DFT results

In2Se (P6_3/mmc) by HSE06 (remark: doubtful) → N(E) within ~0.4 eV of E_F 0.236 states/eV per atom
MnFe2Ni3 (Amm2) by PBEsol → N(E) within ~0.2 eV of E_F 1.374 states/eV per atom, spin polarization near E_F -2.55 %, Voigt–Reuss–Hill shear modulus 74.11 GPa, modulus of elasticity (Hill average) 187.4 GPa, largest single-site spin moment (m_max) 2.665 μ_B, ν (Hill average) 0.265
Mg3Pd2RhY3 (P31m), neutral boron interstitial (B_i), 27-atom supercell, referenced to the pure elements by PBEsol → formation energy 1.16 eV
YTi3O6 (R3) by HSE06 → heat of formation -3.09 eV atom⁻¹
Co2CuNi (P3m1) by PBEsol → bulk modulus B 216 GPa
MoNbS2Se2 (P-1), neutral niobium vacancy (V_Nb), 24-atom supercell, referenced to the pure elements by optB88-vdW (remark: doubtful: it includes the strain energy of another functional's geometry) → formation energy 5.28 eV
La4Pd2Ag5 (P2/m), (100) surface, 14.8 Å film by vdW-DF-cx → N(E) within ~0.2 eV of E_F 0.795 states/eV per atom
CaIrP, (100) film, about 8 Å thick (on the ordered crystal's own axes), with Ba for the outermost Ca by HISS → magnetic moment 0.06 μB/atom
TiVSi4 (C2/m), neutral Ti vacancy, 36-atom cell, from the pure elements by r2SCAN+D3(BJ) → formation energy 2.36 eV
Al6ScTi (P4/mmm), neutral aluminum on the titanium site (Al_Ti), cell size N_atoms = 64 by HSE06 → N(E) within ~0.4 eV of E_F 0.323 states/eV per atom
MnIr3 (Pm-3m), (111) surface, 4.4 Å film by r2SCAN+SOC → surface energy per unit area 2.15 J m⁻²
F3Pd (P321) by PBEsol → N(E) within ~0.4 eV of E_F 0.442 states/eV per atom
OSn2Ti6 (Fm-3m), neutral oxygen vacancy (V_O), cell size N_atoms = 36 by r2SCAN+D3(BJ)-ATM → N(E) within ~0.4 eV of E_F 1.047 states/eV per atom
CdSiPAs (Cc), (010) surface, 8.1 Å film by HSE06 → E_vac − E_CBM 4.13 eV
ordered CoGa0.5Al0.5 (Fm-3m), (110) surface, 6.0 Å slab by r2SCAN → N(E) within ~0.2 eV of E_F 0.747 states/eV per atom
BaAu2P4 (Fddd), Pb substituting for P, 1 in 16 by HSE06 (remark: doubtful: it includes the strain energy of another functional's geometry) → substitution energy 1.57 eV
Pd4Cu5 (I4/mmm), (110) surface, 22.6 Å film by MEAM (force field) → surface energy per unit area 1.40 J m⁻²
Pt5Se8Te2 (P3m1), neutral Se vacancy (site 8 of 8), 45-atom cell by r2SCAN → N(E) within ~0.4 eV of E_F 0.282 states/eV per atom
Ni4PdPt3 (P4mm) by r2SCAN → magnetic moment 0.59 μB/atom
C4SiTa4Ti3 (P3m1), neutral titanium vacancy (V_Ti) (site 2 of 3), 48-atom supercell, referenced to the pure elements by optPBE-vdW (remark: doubtful: it includes the strain energy of another functional's geometry) → formation energy 4.24 eV
Al5Ca2Ga2 (P4/mmm), tin dopant on a gallium site (Sn_Ga), sublattice concentration 1/8 by TM → N(E) within ~0.4 eV of E_F 0.336 states/eV per atom
AuCaGaIn (C2/m), (110) surface, 8.2 Å slab by r2SCAN+D4 (remark: doubtful: it includes the strain energy of another functional's geometry) → surface energy per unit area 1.04 J m⁻²
CN4NbTa4 (P3m1) by optB88-vdW → N(E) within ~0.4 eV of E_F 0.315 states/eV per atom
Au4Ag3Bi (Pmma), Cd substituting for Au (site 1 of 2), 1 in 16 by HSE12s → N(E) within ~0.4 eV of E_F 0.241 states/eV per atom
Li3SmBi2 (P-3m1) by PBEsol → a-axis lattice constant 4.681 Å, c-axis lattice parameter 7.304 Å, mass density 7.057 g/cc, mean NN distance 2.895 Å, shortest interatomic distance 2.796 Å [expt.: a = 4.64 Å (single crystal, 200 K, single-crystal X-ray diffraction)]
CuMgPtSc (F-43m), gallium dopant on a platinum site (Ga_Pt), sublattice concentration 1/8 by r2SCAN+rVV10 (remark: doubtful) → substitution energy 1.08 eV
C2Ge6Si7Sn (Imm2), neutral tin on the silicon site (Sn_Si) (next to 4 Ge), cell size N_atoms = 32 by HISS → N(E) within ~0.4 eV of E_F 0.105 states/eV per atom
Sn3Y5 (P6_3/mcm), strontium dopant on an yttrium site (Sr_Y) (15-fold site), sublattice concentration 1/20 by HSE06 → N(E) within ~0.4 eV of E_F 0.458 states/eV per atom
K2S3 (Cmc2_1) by HSE06 → volume 28.0 Å3/atom [expt.: volume = 27.08 Å³/atom (diffraction)]
Bi4La8SbTe3 (R-3m), neutral lanthanum vacancy (V_La) (next to 3 Bi and 3 Te), 32-atom supercell, referenced to the pure elements by HSE06 (remark: doubtful: it includes the strain energy of another functional's geometry) → formation energy 2.77 eV
Mo2Pd7PtW2 (Pmm2) by PET-OMat-S (machine-learned potential) → shear sound speed (polycrystalline) 2.633 km s⁻¹, Θ_D (elastic) 354.2 K
Y2Cu6Al (P-3m1) by PBEsol → bulk modulus B 108 GPa